Ba2Cu2NiO2Se2 (I4/mmm): calculated and measured properties

### Debye temperature
| source | value | notes |
|---|---|---|
| measured | 221 K | polycrystal, calorimetric, T³ term of a βT³ + δT⁵ fit to the heat capacity at 2–15 K |
| SevenNet-l3i5 (machine-learned potential) | 270.9 K | calculated |

### Lattice constant a
| source | value | notes |
|---|---|---|
| measured | 4.113 Å | powder XRD |
| PBEsol | 3.941 Å | calculated |

### Lattice constant c
| source | value | notes |
|---|---|---|
| measured | 19.445 Å | powder XRD |
| PBEsol | 20.36 Å | calculated |